| formula | symmetry | system | method | remark | result | experiment |
|---|---|---|---|---|---|---|
| Ca2Ir2Sn intermetallic | C2/c, no. 15 | - | DFT-PBEsol | - | bulk elastic modulus 87 GPa | - |
| V7O8 (vanadium oxide) | Cm, no. 8 | - | r²SCAN+U | the magnetic order is undecided | maximum atomic magnetic moment μ_max 2.16 Bohr magnetons; magnetization 0.00 T; abs((N_↑ − N_↓)/(N_↑ + N_↓)) at EF 0.00 % | - |
| HoErTaB6 (holmium erbium tantalum boride) | P-6m2, no. 187 | - | r²SCAN+rVV10 | - | density 10.06 g/cm³; E_compound − E_competing phases 13 meV/atom; Fermi-level density of states 0.18 per eV per atom | - |
| ScAl3C3 (scandium aluminum carbide) | P63/mmc, no. 194 | temperature: 300, doping: 20 | r²SCAN's bands with HSE06's correction to the gap (without spin-orbit coupling) | - | theoretical E_CBM − E_VBM of the bands used (negative for an overlap) 0.74 eV | - |
| V2Mo3O12 | C2/c | - | r²SCAN+U | - | maximum atomic magnetic moment μ_max 1.45 Bohr magnetons; magnetization 0.00 T; magnetic energy difference ΔE = E_other − EFM (lowest-energy other order) -3 meV per magnetic atom | - |
| tantalum mononitride | I41md, no. 109 | - | DFT-r2SCAN | - | bulk elastic modulus 359 GPa | TaN (P-6m2): bulk modulus = 369 GPa (powder, synchrotron XRD in a diamond anvil cell to 41 GPa) |
| bismuth indate | Pnma, no. 62 | - | DFT-HSE06 | - | theoretical smallest valence-to-conduction band separation at the same k-point 3.79 eV; density 9.03 g/cm³ | - |
| PdAlTe2 (palladium aluminum telluride) | I-42d, no. 122 | (101) facet | r²SCAN+rVV10 | - | work function 4.74 eV | - |
| Pt15TcPS15 | P1, no. 1 | - | DFT-r2SCAN | - | density 10.71 g/cm³; E_compound − E_competing phases 98 meV/atom; cohesive energy (E_coh) 4.81 eV atom⁻¹ | - |
| La7YGa8O24 (lanthanum yttrium gallium oxide) | Pm, no. 6 | (011) facet | DFT-r2SCAN | - | specific surface energy 1.23 J/m^2 | - |
| Mn6Ni5CuAl4 intermetallic | R3m, no. 160 | - | DFT-r2SCAN | - | density 6.58 g/cm³; E_compound − E_competing phases 39 meV/atom; cohesive energy (E_coh) 4.17 eV atom⁻¹; Fermi-level density of states 0.67 per eV per atom | - |
| K24Mg3HgI32 (potassium magnesium mercury iodide) | Pm-3m, no. 221 | - | r²SCAN+rVV10 | - | formation energy per atom -1.53 eV atom⁻¹ | - |